Computed values

With WC, we obtain for a sheet of WSe$_{2}$ a harmonic average of the effective mass of holes over crystal directions of 0.420 m_e.
With HSE06, we obtain for zinc-blende ZnS a calculated direct band gap of 3.242 eV. As measured, ZnS (F-43m) has a band gap of 3.54 eV (sphalerite, 298 K).
Calculations on Sn$_{2}$GaN (P6$_{3}$/mmc) with WC (remark: doubtful: the k-mesh, or the interpolation on it, may be too coarse) yield a DOS near E$_{F}$ (about ±0.2 eV) of 0.385 states/eV per atom.
With GGA-PBE, we obtain for CoMnB$_{4}$ (Pmm2) ((001) in-plane biaxial strain of +2.4%, no out-of-plane cell relaxation) a DOS near E$_{F}$ (about ±0.2 eV) of 0.272 states/eV per atom.
With GGA-PBE, we obtain for YBe$_{2}$N$_{2}$Cl (P-6m2) (remark: without LO-TO splitting) a maximum zone-center phonon frequency (no LO-TO splitting) of 801 cm^-1.
Calculations on Ru$_{3}$ZrB$_{2}$ (P6/mmm) with SevenNet-l3i5 (machine-learned potential) yield an enthalpy of formation of -0.49 eV atom⁻¹.
With HSE06@PBE, we obtain for wurtzite GaP (-1.5% equibiaxial strain in (0001)) a calculated band gap of 2.07 eV. In experiments on GaP (P63mc), the band gap is 2.19 eV (nanostructure, film, 10 K, photoluminescence excitation).
Calculations on HfCdSi$_{2}$O$_{7}$ (C2) (-2.4% equibiaxial strain in (100)) with PET-OMat-S (machine-learned potential) yield a strain energy of 9.585 meV atom⁻¹ and an average in-plane stress (σ$_{xx}$ + σ$_{yy}$)/2 (tensile > 0) of -5.151 GPa.
Calculations on GaB$_{3}$N$_{2}$P$_{2}$ (Imm2) with PET-OMat-S+D3(BJ) (machine-learned potential) yield an enthalpy of formation of -0.06 eV atom⁻¹.
With GGA-PBE, we obtain for GeSiO$_{4}$ (P2$_{1}$/c) ([100] axis strained uniaxially by +0.5%) a strain energy of 0.211 meV atom⁻¹ and a uniaxial stress σ (positive in tension) of 1.549 GPa.
With LDA, we obtain for SnGe$_{3}$SeTe$_{3}$ (Cm) ((001) in-plane biaxial strain of +2%, no out-of-plane cell relaxation) a calculated band gap of 0.40 eV.
Calculations on AlB$_{5}$N$_{6}$ (P-62m) ([1-100] axis strained uniaxially by +3%) with rev-vdW-DF2 yield a calculated direct band gap of 3.671 eV.
With SevenNet-0 (machine-learned potential), we obtain for CsRbGe2Br6 (P4/mmm) (remark: without LO-TO splitting) a maximum zone-center phonon frequency (no LO-TO splitting) of 140 cm^-1.
With GGA-PBEsol, we obtain for NiBaSe$_{2}$ (R-3m) (+1% equibiaxial strain in (0001)) a lattice parameter a of 4.129 angstrom, a cell length c of 19.28 angstrom, a density of 6.195 g/cm^3, a nearest-neighbor distance averaged over all atoms of 2.770 angstrom, a shortest Ni nearest-neighbour distance of 2.638 angstrom and a maximum first-shell bond length around nickel of 2.638 angstrom.
Calculations on Ti$_{3}$C$_{2}$F (P-4m2) with r²SCAN (remark: doubtful: it includes the strain energy of another functional's geometry) yield an enthalpy of formation of -1.05 eV atom⁻¹.
Calculations on Ir$_{3}$CoHf$_{2}$Si$_{4}$ (C222) with LDA yield a DOS near E$_{F}$ (about ±0.2 eV) of 0.429 states/eV per atom.
With GW (G₀W₀@PBE), we obtain for Li$_{2}$NaH$_{3}$ (P-3m1) ([11-20] axis strained uniaxially by -1%) a calculated direct band gap of 5.867 eV.
Calculations on YNbO4 (P-4m2) (at 6 GPa) with HSE03 yield a calculated direct band gap of 3.196 eV. Measurements on YNbO4 (C2/c) at ambient pressure find a band gap of 4.1 eV.
Calculations on Al$_{6}$CuRu$_{5}$ (Cmmm) with GGA-PBEsol yield a maximum first-shell bond length around aluminum of 3.116 angstrom.
Calculations on MnFe3Ni4 (P2/m) (+0.75% biaxial strain in the (001) plane) with GGA-PBEsol yield a lattice parameter a of 4.349 angstrom, a b of 2.480 angstrom, a cell length c of 8.186 angstrom, a density of 8.719 g/cm^3, a nearest-neighbor distance averaged over all atoms of 2.466 angstrom and a shortest Mn nearest-neighbour distance of 2.480 angstrom.
Calculations on PbAu$_{2}$Ca$_{2}$ (P4/mbm) ([110] axis strained uniaxially by +2%) with MACE-MPA-0 (machine-learned potential) yield a cell volume per atom of 25.9 Å³ per atom. Experimentally, unstrained PbAu2Ca2 (P4/mbm) has a volume of 24.72 Å³/atom (293 K, diffraction).
With SevenNet-0 (machine-learned potential), we obtain for GaInSc$_{3}$N$_{5}$ (R3m) a bulk modulus B$_{0}$ of 188 GPa.
Calculations on hexagonal close-packed Mg (-0.8% equibiaxial strain in (11-20)) with PET-OMAD-S (machine-learned potential) (remark: without LO-TO splitting) yield a maximum zone-center phonon frequency (no LO-TO splitting) of 258 cm^-1. In experiments on unstrained Mg (hcp, P63/mmc), the highest zone-centre phonon is 7.23 THz, or 241 cm⁻¹ (290 K, Γ3+ mode, from force-constant fit to measured phonon data).
With PET-MAD-S 1.6 (machine-learned potential), we obtain for MgH$_{2}$ (P4$_{2}$/mnm) (under an applied pressure of 16 GPa) (remark: without LO-TO splitting) a maximum zone-center phonon frequency (no LO-TO splitting) of 1908 cm^-1.
Calculations on wurtzite MgTe (P63mc) with LAK yield a cell volume per atom of 34.7 Å³ per atom. In experiments on MgTe (P63mc), the volume is 32.42 Å³/atom (diffraction).
With optB88-vdW, we obtain for AlB2-type HfB$_{2}$ (+1.6% strain along [0001], no Poisson relaxation) a DOS near E$_{F}$ (about ±0.2 eV) of 0.102 states/eV per atom, a strain energy of 3.349 meV atom⁻¹ and a uniaxial stress σ (positive in tension) of 6.668 GPa.
Calculations on CdSe (P6$_{3}$/mmc) with LDA yield a bulk modulus B$_{0}$ of 70 GPa. Experiment gives CdSe (wurtzite, P63mc) a bulk modulus of 53 GPa.
With r²SCAN, we obtain for InRbClBr (P4mm) a calculated band gap of 2.98 eV.
Calculations on SnGeSi$_{2}$O$_{8}$ (P1) ([001] axis strained uniaxially by +0.8%) with rigid-ion Morse (force field) yield a cell volume per atom of 18.0 Å³ per atom.
Calculations on NiPd$_{2}$Mn (Pmm2) with GGA-PBE yield a calculated band gap of 0.00 eV.
Calculations on TiCrCN (Cm) ((001) in-plane biaxial strain of +1.5%, no out-of-plane cell relaxation) with GGA-PBEsol yield a net magnetic moment μ of 0.00 μB/atom.
Calculations on VInC$_{2}$ (P3m1) ([0001] axis strained uniaxially by +1%) with PET-MAD-S 1.6 (machine-learned potential) yield a cell volume per atom of 13.9 Å³ per atom.